Calculations on the (11-20) facet of trigonal Ga2AlP3 (space group P3m1, #156) (film thickness 3.9 Å) with HSE06@PBE yield an ionization potential of 6.22 eV.
With PBEsol, we obtain for Zn4SeS3 (space group P-43m) a formation energy of -0.77 eV/atom.
With optB88-vdW, we obtain for a 2D slab of rhombohedral BiSbSe2Te (space group R3m, #160) (2 ML) a theoretical smallest direct gap of 0.594 eV. As measured, bulk BiSbSe2Te (alloy, R-3m) has a band gap of 0.16 eV (300 K, onset of infrared transmittance).
Calculations on the (010) surface of orthorhombic MgSiN2 (space group Pna21) (16.2 Å film) with PBE yield a surface energy of 1.91 J/m2.
Calculations on a neutral Cu-on-Cr antisite in CuCrS2 (space group R3m) (28-atom cell, from the pure elements) with r2SCAN yield a formation energy of 2.36 eV.
Calculations on the (010) surface of PtNiSi2 (space group Pmc21) (11.6 Å film) with PBEsol yield a surface energy of 2.33 J/m2.
Calculations on rhombohedral GaAlPSb (space group R3m, #160) with PBE yield a lattice constant a of 4.133 Å, a lattice constant c of 20.38 Å, a density of 4.121 g/cm³, a mean distance to the nearest neighbour of 2.467 Å and a shortest distance between two atoms of 2.393 Å.
Calculations on the (0001) facet of corundum-type In2O3 (space group R-3c, #167) (film thickness 14.6 Å) with HSE06@PBE yield a theoretical band gap of 2.66 eV. As measured, bulk In2O3 (corundum (α), R-3c) has an optical gap of 3.7 eV.
With PBEsol, we obtain for monoclinic Sc3GaIn2N6 (space group Pm, #6) a mean distance from Sc to its 6 nearest neighbours of 2.231 Å and a mean distance from Ga to its 6 nearest neighbours of 2.196 Å.
With LDA, we obtain for monoclinic In3GaAlP2As3 (space group Cm, #8) an electron effective mass of 0.04 m_e.
With MACE-MPA-0+D3(BJ) (machine-learned potential), we obtain for a 2D slab of rhombohedral BiSbTe3 (space group R3m, #160) (3 ML) a cleavage energy of 0.50 J/m2.
With PBEsol, we obtain for the (110) surface of tetragonal WSi2 (space group I4/mmm) (20.4 Å film) a surface energy of 2.55 J/m2.
Calculations on a substitutional Si impurity at the B site (Si(B)) in zinc-blende BSb (1 of 16 replaced) with PBE (remark: doubtful) yield a net spin moment of the cell of 0.333 μB and a largest spin moment on one atom of 0.015 μB.
Calculations on Ba2TiSnO6 (space group P4mm) with PBEsol yield a theoretical widest gap near the Fermi level of 2.448 eV and a theoretical gap between filled and empty levels of 2.448 eV.
With PBEsol, we obtain for cubic Fe4HfMnO8 (space group F-43m, #216) (remark: not the ground state) a volume of 11.0 Å³/atom.
Calculations on the (10-10) surface of wurtzite BeO (space group P63mc) (9.3 Å film) with PBE (remark: doubtful: it includes the strain energy of another functional's geometry) yield a surface energy of 1.72 J/m2.